DFT results

PtCu$_{5}$Al$_{4}$ (P3m1), (0001) plane strained biaxially by -3.6%, remaining dimensions unchanged
functional: DFT-r2SCAN
mean distance to the nearest neighbour: 2.534 Å
shortest distance from Al to its first shell of neighbours: 2.501 Å
longest distance from Al to its first shell of neighbours: 2.814 Å

MnCoPd$_{2}$Ni$_{8}$ (P-1), (001) plane strained biaxially by +2.4%, remaining dimensions unchanged
functional: DFT-r2SCAN
mean distance to the nearest neighbour: 2.483 Å
longest distance from Pd to its first shell of neighbours: 2.679 Å

Y$_{2}$ScIrAl$_{3}$Sn$_{2}$ (Amm2), using the Y$_{2}$ScIrGa$_{3}$Sn$_{2}$ cell parameters
functional: DFT-r2SCAN
mean distance to the nearest neighbour: 2.753 Å
mean distance from the Al site to its first shell of neighbours: 2.974 Å

Ag$_{2}$PbSnO$_{4}$ (P-6m2), using the Na$_{2}$PbSnO$_{4}$ cell parameters
functional: DFT-r2SCAN
mean distance to the nearest neighbour: 2.125 Å
mean distance from the Ag site to its 5 nearest neighbours: 2.345 Å

Co$_{5}$Pd$_{2}$Ni$_{5}$ (C2/m), (010) plane strained biaxially by -3%, remaining dimensions unchanged
functional: DFT-r2SCAN
mean distance to the nearest neighbour: 2.373 Å
shortest distance from Ni to its first shell of neighbours: 2.335 Å
longest distance from Ni to its first shell of neighbours: 2.594 Å

MnCoNi$_{14}$ (Amm2), -3.6% strain along the [010] axis, no transverse cell relaxation
functional: DFT-r2SCAN
mean distance to the nearest neighbour: 2.382 Å
shortest distance from Co to its first shell of neighbours: 2.383 Å
longest distance from Co to its first shell of neighbours: 2.477 Å

NdPt$_{2}$SiGe (I4mm), applied [001]–[100] shear of +3.6%
functional: DFT-PBEsol
mean distance to the nearest neighbour: 2.568 Å
shortest distance from Si to its first shell of neighbours: 2.418 Å
longest distance from Si to its first shell of neighbours: 2.434 Å

Fr$_{4}$ZnP$_{2}$ (R-3m), using the Fr$_{4}$CdP$_{2}$ cell parameters
functional: DFT-r2SCAN
mean distance to the nearest neighbour: 3.118 Å
mean distance from the Zn site to its 2 nearest neighbours: 2.219 Å

RbPdAu$_{3}$C$_{6}$N$_{6}$ (P312), using the KPdAu$_{3}$C$_{6}$N$_{6}$ cell parameters
functional: DFT-r2SCAN
mean distance to the nearest neighbour: 1.472 Å
mean distance from the Rb site to its 6 nearest neighbours: 2.924 Å

cubic scandium dodecaboride
functional: DFT-PBEsol
remark: doubtful
mean distance to the nearest neighbour: 1.766 Å
lattice constant a: 7.374 Å
mean distance from the Sc site to its 24 nearest neighbours: 2.740 Å
observed: a = 7.402 Å (diffraction)

Sr$_{3}$Zr$_{2}$Se$_{7}$ (I4/mmm), using the Sr$_{3}$Ru$_{2}$Se$_{7}$ cell parameters
functional: DFT-r2SCAN
mean distance to the nearest neighbour: 2.686 Å
mean distance from the Zr site to its 5 nearest neighbours: 2.458 Å

Na$_{2}$TlAsO$_{4}$ (I-42m), using the Na$_{2}$TlPO$_{4}$ cell parameters
functional: DFT-HSE06
mean distance to the nearest neighbour: 1.969 Å
mean distance from the As site to its 4 nearest neighbours: 1.694 Å

LaMoAl4 (Pmma), on the lattice of LaFeAl4
functional: DFT-r2SCAN
mean distance to the nearest neighbour: 2.614 Å
mean distance from the Mo site to its 8 nearest neighbours: 2.592 Å

Sr$_{2}$IrPtSi$_{2}$ (P-4m2), applied [100]–[001] shear of +5.4%
functional: DFT-r2SCAN
mean distance to the nearest neighbour: 2.672 Å
shortest distance from Sr to its first shell of neighbours: 3.177 Å
longest distance from Sr to its first shell of neighbours: 3.460 Å

HfN (P-62m), +3% biaxial strain in the (0001) plane, other dimensions held
functional: DFT-r2SCAN
mean distance to the nearest neighbour: 2.234 Å
shortest distance from Hf to its first shell of neighbours: 2.216 Å
longest distance from Hf to its first shell of neighbours: 2.270 Å

Cs$_{2}$PtF$_{6}$ (cesium hexafluoroplatinate(IV)) (P-3m1), applied [1-100]–[11-20] shear of +0.75%
functional: DFT-r2SCAN
mean distance to the nearest neighbour: 2.218 Å
shortest distance from Pt to its first shell of neighbours: 1.959 Å
longest distance from Pt to its first shell of neighbours: 1.960 Å

HfZrN$_{2}$O (I4mm), using the HfTiN$_{2}$O cell parameters
functional: DFT-HSE06
mean distance to the nearest neighbour: 1.942 Å
mean distance from the Zr site to its first shell of neighbours: 1.877 Å

CeCoNiAs$_{2}$ (P4/nmm), -3.6% strain along the [110] axis, no transverse cell relaxation
functional: DFT-r2SCAN
mean distance to the nearest neighbour: 2.467 Å
shortest distance from Ce to its first shell of neighbours: 3.034 Å
longest distance from Ce to its first shell of neighbours: 3.505 Å

LuC$_{2}$ (lutetium dicarbide) (C2/c), using the GdC$_{2}$ cell parameters
functional: DFT-PBEsol
mean distance to the nearest neighbour: 1.648 Å
mean distance from the Lu site to its 10 nearest neighbours: 2.660 Å

Ti12FeCo3 (C2/m), -3% biaxial strain in the (001) plane, other dimensions held
functional: DFT-r2SCAN
mean distance to the nearest neighbour: 2.486 Å
shortest distance from Fe to its first shell of neighbours: 2.445 Å
longest distance from Fe to its first shell of neighbours: 2.671 Å

Sc$_{8}$Cd$_{3}$Ag (C2/m), applied [010]–[100] shear of +3.38%
functional: DFT-r2SCAN
mean distance to the nearest neighbour: 3.051 Å
shortest distance from Sc to its first shell of neighbours: 3.035 Å
longest distance from Sc to its first shell of neighbours: 3.362 Å

NiCoSi (P4/nmm), on the lattice of RuCoSi
functional: DFT-PBEsol
mean distance to the nearest neighbour: 2.283 Å
mean distance from the Ni site to its 9 nearest neighbours: 2.588 Å

Tl$_{2}$H$_{4}$AsPO$_{8}$ (C2), using the Cs$_{2}$H$_{4}$AsPO$_{8}$ cell parameters
functional: DFT-r2SCAN
mean distance to the nearest neighbour: 1.454 Å
mean distance from the Tl site to its 8 nearest neighbours: 3.147 Å

Pt3Ni4Ge4 (P3m1), +2.4% uniaxial strain along [0001], other dimensions held
functional: DFT-r2SCAN
mean distance to the nearest neighbour: 2.409 Å
shortest distance from Pt to its first shell of neighbours: 2.440 Å
longest distance from Pt to its first shell of neighbours: 2.969 Å

Ti$_{2}$NbCu$_{6}$Al$_{3}$ (P4/mmm), (001) plane strained biaxially by -1.5%, remaining dimensions unchanged
functional: DFT-PBEsol
mean distance to the nearest neighbour: 2.543 Å
shortest distance from Ti to its first shell of neighbours: 2.649 Å
longest distance from Ti to its first shell of neighbours: 2.798 Å

CrB (chromium monoboride) (Cmcm), applied [001]–[010] shear of +3%
functional: DFT-r2SCAN
mean distance to the nearest neighbour: 1.945 Å
shortest distance from B to its first shell of neighbours: 1.754 Å
longest distance from B to its first shell of neighbours: 1.787 Å

InB$_{3}$NP$_{3}$ (Pm), using the GaB$_{3}$NP$_{3}$ cell parameters
functional: DFT-r2SCAN
mean distance to the nearest neighbour: 1.839 Å
mean distance from the In site to its first shell of neighbours: 2.042 Å

Sc4PdNi3 (R-3m), -3% biaxial strain in the (0001) plane, other dimensions held
functional: DFT-r2SCAN
mean distance to the nearest neighbour: 2.673 Å
shortest distance from Ni to its first shell of neighbours: 2.665 Å
longest distance from Ni to its first shell of neighbours: 3.128 Å

FeCo$_{3}$Ni$_{4}$ (Immm), (100) plane strained biaxially by +1.6%, remaining dimensions unchanged
functional: DFT-r2SCAN
mean distance to the nearest neighbour: 2.469 Å
shortest distance from Co to its first shell of neighbours: 2.467 Å
longest distance from Co to its first shell of neighbours: 2.560 Å

Ni$_{4}$Au$_{5}$ (I4/mmm), using the Pd$_{4}$Au$_{5}$ cell parameters
functional: DFT-PBEsol
mean distance to the nearest neighbour: 2.756 Å
mean distance from the Ni site to its 12 nearest neighbours: 2.805 Å

AlSBr (P2$_{1}$/m), using the AlSCl cell parameters
functional: r2SCAN+D3(BJ)
mean distance to the nearest neighbour: 2.240 Å
mean distance from the Br site to its first shell of neighbours: 2.223 Å

B2 WMo, (001) plane strained biaxially by +2%, remaining dimensions unchanged
functional: DFT-r2SCAN
mean distance to the nearest neighbour: 2.776 Å
shortest distance from W to its first shell of neighbours: 2.776 Å
longest distance from W to its first shell of neighbours: 2.776 Å